| crystal | space group | case | functional | remark | result | expt. |
|---|---|---|---|---|---|---|
| La₂SbSe | Imma | - | PBEsol | - | formation energy -1.63 eV/atom | - |
| ZrAu2Al | P63/mmc | - | r2SCAN | - | atomic volume 18.5 Å3/atom | - |
| LaCuAl | P6̄m2 | using the LaPdAl cell parameters | LDA | - | calculated E_gap 0.00 eV | - |
| Ca2Pd2Ag | C2/c | - | HSE12 | - | atomic volume 22.2 Å3/atom | - |
| Ti₄TaGe₅ | P4/mmm | - | LDA | doubtful | refractive index at 193 nm 1.533 | - |
| WCo₂ | C2/m | - | r2SCAN | - | unit-cell edge length a 8.092 Å; unit-cell parameter b 3.586 Å; c 5.144 Å; D_calc 14.06 g/cc; average nearest-neighbor distance ⟨dNN⟩ 2.491 Å; conventional-cell β 107.3 ° | - |
| LaPt5 | R3m | - | PET-OMat-S (machine-learned potential) | - | atomic volume 18.5 Å3/atom | LaPt5 (P6/mmm): volume 18.42 Å³/atom (diffraction) |
| CH4Bi2O | P-421m | at 3 GPa | PBEsol+D3(BJ) | - | density of electronic states g(E) within roughly 0.4 eV on either side of the Fermi level 0.175 states/eV per atom | - |
| TaNb₂S₃Se₃ | P3m1 | - | HSE06+D3(BJ) | doubtful: it includes the strain energy of another functional's geometry | formation energy -1.04 eV/atom | - |
| Co₄NiPt₄Cu | Cm | at 4.5 gigapascals | PBEsol | - | unit-cell edge length a 15.76 Å; unit-cell parameter b 2.638 Å; c 6.161 Å; D_calc 15.24 g/cc; average nearest-neighbor distance ⟨dNN⟩ 2.472 Å; minimum first-shell distance around Ni 2.513 Å | - |
| VSi₄C₅ | R3m | using the HfSi₄C₅ cell parameters | r2SCAN | - | magnetic moment 0.10 μB per atom | - |
| CaCrIrGe₂ | I4̄m2 | - | BLYP | - | magnetic moment 0.49 μB per atom | - |
| IrRu₅ | Cmmm | -2% (001) biaxial strain | PET-OMAD-S (machine-learned potential) | - | atomic volume 13.1 Å3/atom | - |
| CaPb2Hf3O9 | Cmmm | at 1.5 GPa | r2SCAN | - | maximum distance from Hf to its first-shell neighbors 2.062 Å; volumetric strain -0.812 % | - |
| In₂ScAlO₆ | C2/m | - | PBEsol | - | effective mass of electrons 0.30 m0 | - |
| ordered Ti₂IrSi₁.₅Ge₀.₅ | Immm | - | HSE06 | doubtful: it includes the strain energy of another functional's geometry | formation energy -0.97 eV/atom | - |
| germanium carbide | P3m1 | -3% (0001) biaxial strain | r2SCAN+rVV10 | - | density of electronic states g(E) within roughly 0.2 eV on either side of the Fermi level 0.172 states/eV per atom; elastic strain energy 25.21 meV/atom; mean in-plane stress (negative in compression) -10.96 GPa | - |
| ordered Cs₂Mg₀.₅Cd₀.₅Sn | Cm | - | r2SCAN | - | D_calc 3.978 g/cc; average nearest-neighbor distance ⟨dNN⟩ 3.420 Å; unit-cell edge length a 16.52 Å; unit-cell parameter b 12.12 Å; c 11.37 Å; conventional-cell β 94.73 ° | - |
| CdMgSe2 | Pmmn | on the lattice of PbMgSe2 | r2SCAN+rVV10 | doubtful | photon energy at which the absorption coefficient reaches 10 μm⁻¹ 2.056 eV; extinction coefficient κ (λ = 589 nm) 0.527 | - |
| Li₂NiBr₅ | Cm | +0.8% (010) biaxial strain | PBEsol | - | unit-cell edge length a 10.07 Å; unit-cell parameter b 8.654 Å; c 5.300 Å; D_calc 3.990 g/cc; average nearest-neighbor distance ⟨dNN⟩ 2.442 Å; minimum first-shell distance around Li 2.596 Å | - |
| TaSnSe₄ | P3̄m1 | - | rev-vdW-DF2 | - | density of electronic states g(E) within roughly 0.2 eV on either side of the Fermi level 0.376 states/eV per atom | - |
| La₃Zn₂Hg₄ | C2/m | - | vdW-DF2 | - | density of electronic states g(E) within roughly 0.2 eV on either side of the Fermi level 0.780 states/eV per atom | - |
| silver iron oxide | P6₃/mmc | spin-parallel state | WC | - | largest on-site spin moment 0.969 Bohr magnetons | - |
| Cu₂CrI₆ | R3 | - | optPBE-vdW | - | density of electronic states g(E) within roughly 0.2 eV on either side of the Fermi level 0.942 states/eV per atom; degree of spin polarisation around EF 28.78 %; largest on-site spin moment 2.995 Bohr magnetons | - |